Simulation summary

According to r²SCAN+D4, the (001) face of alpha-MgH2 (9.0-Å-thick slab) has an ionization energy of 5.73 eV. According to PBE+D3(BJ), the P_S defect (site 1 of 4) in ordered W0.75Mo0.25S2 (Pmm2) (1-in-16 replacement) has a unit-cell edge length a of 3.164 Å, a lattice parameter b of 11.92 Å, a cell length c of 5.480 Å, an average nearest-neighbor distance at the 3-coordinate dopant site of 2.419 Å and a change in cell volume per atom of -0.895 %. At the PBE level, the Sn_As defect (next to 1 Al and 3 Tl) in TlAlPAs (P3m1) (Sn doping level: 25%) shows a unit-cell edge length a of 4.137 Å, a cell length c of 14.20 Å, an average nearest-neighbor distance at the 4-coordinate dopant site of 2.868 Å and a change in cell volume per atom of 2.071 %. As measured, TiO2 (Pbcn) has a band gap of 3.18 eV (powder, nanostructure, valence-loss EELS and UV-VIS diffuse reflectance). At the HSE03 level, the (100) face of TiO2-II (4.6-Å-thick slab) shows a calculated band gap of 4.34 eV. According to PET-OMAD-S (machine-learned potential), B2NP (P3m1) has a lowest optical phonon frequency at Γ (imaginary shown as negative) of 266.5 cm^-1. According to LDA, the (010) face of TaGeSi (Fdd2) (6.5-Å-thick slab) has a D(E) averaged from about 0.2 eV below to about 0.2 eV above EF of 0.713 states/eV per atom. Measurements on NiTi (P21/m) find a volume of 13.69 Å³/atom (diffraction). At the PET-OMat-S (machine-learned potential) level, NiTi (P2_1/m) shows a volume per atom of 13.7 Å³/atom. At the PBE level, N substituting for C in Ti4InAlC2 (P-6m2) (1 in 8) shows a D(E) averaged from about 0.4 eV below to about 0.4 eV above EF of 0.369 states/eV per atom.